Computed values

CHGNet 0.3.0 (machine-learned potential) run on magnesium zirconate in No. 8, (001) in-plane biaxial strain of -1.2% finished: volume = 12.4 Å³ per atom
rSCAN run on molybdenum ditelluride, ultrathin sheet finished: ionization potential = 5.12 eV
SevenNet-l3i5 (machine-learned potential) run on ZnReS4 in P2/m, at 6 GPa (remark: doubtful: it relaxed to a cell whose proportions differ from the given one's by over 8%) finished: volume = 16.0 Å³ per atom
SevenNet-0 (machine-learned potential) run on C1 N1 Ti4 W2 in No. 164 finished: formation energy = -0.72 eV per atom
PBEsol run on Co1 Cr1 I2 S2, ultrathin sheet, with the lattice vectors of CoCrS2Br2 finished: work function = 4.99 eV
LDA (VWN) run on Hg1 In1 in No. 166 finished: density of states within about 0.2 eV of the Fermi level = 0.427 states/eV per atom, mean Fermi velocity = 12.28 10⁵ m/s
PBEsol run on Ga3PAs2 in I-4m2, on the lattice of Al3PAs2 finished: mean electron effective mass = 0.05 electron masses
PBEsol run on SiGe in Cm finished: bulk modulus = 82 GPa
PBE+D3(BJ) run on ordered AlSeCl0.5Br0.5 in No. 25, (001) in-plane biaxial strain of +2.4% finished: energy relative to the unstrained cell = 9.792 meV/atom, mean in-plane stress, positive in tension = 2.884 GPa
PBEsol+SOC run on ordered Ge0.8Sn0.2 in No. 119 (remark: doubtful: it includes the strain energy of another functional's geometry) finished: formation energy = 0.03 eV per atom
PW91 run on ilmenite-type lithium tantalate (remark: doubtful: it includes the strain energy of another functional's geometry) finished: formation energy = -2.72 eV per atom [experimental value: LiTaO3 (hexagonal, R3c): formation enthalpy = -1419.2 kJ/mol (298 K)]
PBEsol run on Mg2 O3 Zn1 in No. 164, uniaxial [0001] strain of -3% finished: lowest optical phonon at the zone centre (negative if imaginary) = 153.4 cm⁻¹
PBEsol run on orthorhombic perovskite scandium aluminate, uniaxial [001] strain of +3% finished: energy relative to the unstrained cell = 7.913 meV/atom, uniaxial stress, positive in tension = 9.411 GPa
PBEsol run on Cu2 P2 Se7 in No. 12 finished: formation energy = 0.10 eV per atom
PBEsol run on Ge1 Hg1 Na2 O4 in No. 25, at a pressure of 1.5 GPa finished: lattice constant a = 2.956 Å, lattice constant b = 4.281 Å, lattice constant c = 7.442 Å, density = 6.757 g/cm³, mean distance to the nearest neighbour = 2.088 Å, shortest distance from Na to its first shell of neighbours = 2.156 Å
PBEsol run on silicon carbide in No. 156 finished: computed smallest direct gap = 2.211 eV [experimental value: SiC (cubic, F-43m): smallest direct gap = 6.0 eV (300 K)]
PET-OMAD-S (machine-learned potential) run on B11 TiCu, uniaxial [001] strain of -2% finished: volume = 13.7 Å³ per atom [experimental value: unstrained TiCu (P4/nmm): volume = 14.22 Å³/atom (diffraction)]
PET-OMAD-S (machine-learned potential) run on ordered ZnTe0.25S0.25Se0.5 in No. 156, (0001) in-plane biaxial strain of +1% finished: volume = 23.2 Å³ per atom
rigid-ion Morse (force field) run on ordered Mg0.5Zn0.5O in No. 156, (0001) in-plane biaxial strain of +1% finished: volume = 11.9 Å³ per atom
PBE run on ordered Cd0.5Hg0.25Zn0.25Se in No. 156 finished: volume = 28.5 Å³ per atom
PBE run on WSe2, sheet, +3% biaxial strain in its plane finished: energy relative to the unstrained cell = 23.56 meV/atom, mean in-plane stress, positive in tension = 3.779 N/m
r2SCAN run on ordered Si0.125Ge0.875 in No. 38, uniaxial [010] strain of -1% finished: volume = 22.4 Å³ per atom
MACE-MPA-0+D3(BJ) (machine-learned potential) run on MgSnZn2O4 in P-42m, at 12 GPa finished: lowest optical phonon at the zone centre (negative if imaginary) = 39.10 cm⁻¹
GFN1-xTB (tight binding) run on Mo4SSe7 in Cm (remark: doubtful: it relaxed to a cell whose proportions differ from the given one's by over 8%) finished: mean electron effective mass = 1.03 electron masses